First-principles data

With PBEsol, we obtain for NbSn2 in Fddd (-1.2% uniaxial strain along [001]) a V/N of 21.8 Å³ per atom. Experiment gives unstrained NbSn2 (Fddd) a volume of 22.12 Å³/atom (diffraction).